Calculations on ScVO<sub>4</sub> in Cmcm, #63 with r²SCAN yield a calculated least direct gap of 3.45 eV. When ScVO4 (I41/amd) is measured, the optical gap is 3.49 eV (77 K, lowest band of the luminescence excitation spectrum).
Calculations on BaReO<sub>2</sub>N in P4/mmm, #123 (spin-unpolarized) with r²SCAN yield a calculated band gap of 0.00 eV.
With r²SCAN, we obtain for LiCo2Mn3O8 in Cm a formation energy of -1.84 eV per atom.
Calculations on K3Ta2Mo2O12 in P4mm with r²SCAN yield a net magnetic moment of 0.02 μB per atom.
With PBE, we obtain for SnSe<sub>2</sub> in P-3m1, #164 a volume of 30.3 Å³ per atom. When it is measured, the volume is 25.73 Å³/atom (diffraction).
With PBE, we obtain for Cs<sub>3</sub>Au<sub>2</sub>Sn<sub>2</sub> in P-42m, #111 a calculated least direct gap of 1.19 eV.
With r²SCAN, we obtain for Ba(OH)<sub>2</sub>·3H<sub>2</sub>O in Pm, #6 a density of 3.31 g/cm³, an energy above competing phases of 48 meV/atom and a cohesive energy of 3.83 eV/atom.
Calculations on HgCl in P2<sub>1</sub>/c, #14 with r²SCAN+rVV10 yield a volume of 26.2 Å³ per atom. In experiments on HgCl (I4/mmm), the volume is 27.35 Å³/atom (diffraction).
With r²SCAN+U, we obtain for Na<sub>4</sub>Ni<sub>5</sub>O<sub>10</sub> in C2/m, #12 a volume of 10.1 Å³ per atom.
With G0W0 from HSE06, we obtain for La2CoMnO6 in R-3 (start: HSE06) a band gap by G0W0 from HSE06 of 2.60 eV, a least direct gap within one spin by G0W0 from HSE06 of 3.39 eV, a splitting of the conduction edge between the spins by G0W0 from HSE06 of 0.46 eV and a splitting of the valence edge between the spins by G0W0 from HSE06 of 0.32 eV.
Calculations on GdBrF<sub>2</sub> in R-3m, #166 with r²SCAN+rVV10 yield a calculated least direct gap of 3.71 eV.
With HSE06, we obtain for Pb<sub>2</sub>VTcO<sub>6</sub> in P4/mbm, #127 a band gap by HSE06 of 1.85 eV.